{"formula": "PbHfO3", "sg": "Ima2", "lab value": "PbHfO3 (Pbam): volume 14.12 Å³/atom (diffraction)", "xc": "DFT (r2SCAN)", "volume [Å3/atom]": 14.2}
{"formula": "Na2Be(CN2)2", "sg": "Pn-3m", "xc": "DFT-PBEsol", "volume [Å3/atom]": 16.3}